Q: What does HLE16 give for CuC2NH2Br [P-1, no. 2] ((010) in-plane biaxial strain of +2.4%, no out-of-plane cell relaxation)?
A: The computed Eg^dir is 1.448 eV.

Q: What does DFT-PBEsol give for AlCoRuZr [F-43m, no. 216]?
A: The K0 is 196 GPa.

Q: What does DFT-PBEsol give for ordered YTiSi0.75Ge0.25 [I4mm, no. 107]?
A: The near-Fermi-level density of states (DOS, window half-width ≈ 0.4 eV) is 1.084 states/eV per atom, the Voigt–Reuss–Hill shear modulus is 49.50 GPa, the Young's modulus E in the Hill approximation is 126.7 GPa, the Γ-point frequency of the computational cell's topmost phonon branch is 312.2 1/cm, the mixing enthalpy with respect to P4/nmm YTiGe and P4/nmm YTiSi is -0.199 meV atom⁻¹ and the polycrystalline Poisson's ratio ν (Hill average) is 0.279.

Q: What does PET-OMat-S (machine-learned potential) give for HfIrCoAl [F-43m]?
A: The Voigt–Reuss–Hill shear modulus is 64.54 GPa, the Young's modulus E in the Hill approximation is 173.7 GPa, the elastic stiffness constant C11 is 238.8 GPa, the elastic stiffness constant C12 is 162.4 GPa, the elastic stiffness constant C44 is 91.72 GPa and the polycrystalline Poisson's ratio ν (Hill average) is 0.346.

Task: estimate the AM05 result for BaCa4Cd [P4/mmm] (-3% biaxial strain in the (001) plane) (remark: without LO-TO splitting).
Answer: highest optical phonon frequency at Γ 165 1/cm

Q: What does DFT-PBEsol give for InPdNiSc [F-43m, no. 216]?
A: The lowest zone-center optical phonon frequency (negative if imaginary) is 106.3 1/cm.

Task: estimate the MS2 result for rhodium [P63/mmc, no. 194].
Answer: mean atomic volume 14 Å3/atom
Experimentally, Rh (Fm-3m) has a volume of 13.75 Å³/atom (diffraction).

Task: estimate the PET-MAD-S 1.6 (machine-learned potential) result for Ge4SSe2Te [R3m].
Answer: lowest zone-center optical phonon frequency (negative if imaginary) 43.98 1/cm

Q: What does GW (G0W0 from PBE) give for TlIrZrMg [F-43m, no. 216] (lattice fixed to that of MgZrIrAl)?
A: The computed Eg^dir is 1.471 eV.

Task: estimate the hybrid DFT (HSE06) result for Sr2MnZnO2S2 [Cm].
Answer: E_form -2.0 eV atom⁻¹

Q: What does SOGGA give for GaRh2Ti [P4/mmm, no. 123]?
A: The near-Fermi-level density of states (DOS, window half-width ≈ 0.2 eV) is 0.697 states/eV per atom and the mean Fermi speed is 3.902 10⁵ m/s.

Task: estimate the HISS result for Sc2GeSe [R-3m, no. 166] (shear strain of +1.12% between the [0001] and [1-100] directions) (remark: without LO-TO splitting).
Answer: highest optical phonon frequency at Γ 278 1/cm

Task: estimate the PBEsol+DMFT result for CuCo4Zr [F-43m, no. 216].
Answer: computed band-gap energy 0.0 eV

Q: What does DFT (r2SCAN) give for AlAg8 [I4/mmm, no. 139] ((110) biaxial strain, ε = -3%) (remark: without LO-TO splitting)?
A: The highest optical phonon frequency at Γ is 211 1/cm.

Task: estimate the PET-OMat-S (machine-learned potential) result for Bi4In4HgSe [R3m, no. 160].
Answer: mean atomic volume 39 Å3/atom

Task: estimate the evGW@r2SCAN result for PbSnCaTe3 [Imm2, no. 44].
Answer: computed band-gap energy 1.3 eV